DFT results

crystal & space group & system & method & remark & result & observed \\
\hline
Ga₂SbAs & No. 33 & - & r2SCAN+rVV10 & - & shear modulus 40 GPa; modulus of elasticity 100 GPa & - \\
KLuZrO₄ & No. 113 & - & DFT-r2SCAN & - & net magnetization 0.0 μB/atom & - \\
Pr2Ti2O5S2 & I4/mmm & - & DFT-r2SCAN & 4f moments left out & net magnetization 0.0 μB/atom & - \\
NiTiO₃ & No. 12 & - & DFT-r2SCAN & - & shear modulus 57 GPa; modulus of elasticity 151 GPa & - \\
Nb4N5 & I-4m2 & - & DFT-r2SCAN & - & E_f -1.2 eV per atom & - \\
FeAlO3 & R-3 & - & r2SCAN+U & - & net magnetization 0.0 μB/atom & FeAlO3 (orthorhombic, Pna21): saturation moment per atom = 0.08 μB (powder, approximate, spontaneous magnetization per Fe) \\
titanite-type CaSi₂O₅ & - & - & DFT-HSE06 & - & calculated band-gap energy 7.0 eV & - \\
NaCa₃GeSe₃ & No. 111 & - & DFT-r2SCAN & - & mean atomic volume 26 Å³ per atom & - \\
fergusonite YTaO₄ & No. 15 & - & DFT-r2SCAN & - & E_f -3.6 eV per atom & formation enthalpy = -2067 kJ/mol, or -3.571 eV/atom (powder, 298 K, oxide melt solution calorimetry) \\
NaTi₂TaN₄ & No. 194 & no spin & DFT-r2SCAN & - & D_calc 6.90 g/cm³; atomisation energy per atom 6.13 eV per atom; total DOS at the Fermi energy 0.013 per eV per atom & - \\
SbBr₃ & No. 148 & - & r2SCAN+rVV10 & - & D_calc 4.26 g/cm³; energy above the convex hull of competing phases 19 meV/atom; atomisation energy per atom 2.46 eV per atom & SbBr3 (phase not stated): density = 4.35 g/cm³ (298 K), cohesive energy = 2.25 eV per atom (heats of formation) \\
LiNbF₆ & No. 148 & - & optB86b-vdW & - & D_calc 3.63 g/cm³; energy above the convex hull of competing phases 32 meV/atom & - \\
NbCF & No. 123 & - & DFT-r2SCAN & - & bulk modulus K 213 GPa & - \\
LaScSiS & Cmcm & - & DFT-r2SCAN & - & bulk modulus K 92 GPa & - \\
Ti₃Rh₂Au₂ & No. 139 & - & DFT-r2SCAN & - & bulk modulus K 166 GPa & - \\
O3-NaTiO₂ & No. 166 & - & DFT (LDA) & - & E_f -2.8 eV per atom & - \\
KBeP & No. 194 & (0001) surface plane & DFT-r2SCAN & - & E_surf 0.6 J/m^2 & - \\
mullite-type Bi₂Fe₄O₉ & - & - & r2SCAN+U & - & ΔV/V0 on Li insertion 5.9 %; V_avg for Li intercalation 1.58 V; decomposition energy after filling with lithium (negative if stable) 103 meV/atom; lithium atoms accommodated per host formula unit 2; average binding energy Eb of Li inserted into the lattice voids 1.58 eV & - \\
TaW₂CoB₃ & No. 63 & (113) surface plane & DFT-r2SCAN & - & E_surf 3.3 J/m^2 & - \\
SrAl₂C₂ & No. 164 & - & DFT-HSE06 & - & calculated Eg (direct) 2.14 eV; calculated Eg (with SOC) 1.12 eV & - \\
CuGeO₃ & No. 12 & (100) surface plane, another cut & r2SCAN+U+rVV10 & - & E_surf 0.3 J/m^2 & - \\
HfZrO₄ & No. 119 & - & DFT-r2SCAN & - & area-weighted mean surface energy from the Wulff construction 1.11 J/m^2; percentage of total facet area from the dominant form in the equilibrium morphology 82 %; equilibrium crystal shape (ECS) flatness 1; elongation ratio of the Wulff shape 1.24; particle sphericity from the Wulff construction 0.88; energy of formation of a 5 nm nanocrystal -3.597 eV per atom & - \\
CuCd2AlTe4 & I-42m & - & r2SCAN+rVV10 & - & net magnetization 0.0 μB/atom & - \\
(H₃O)₂(NO₂)(NO₃)₃ & No. 1 & - & r2SCAN+rVV10 & - & mean atomic volume 11 Å³ per atom & - \\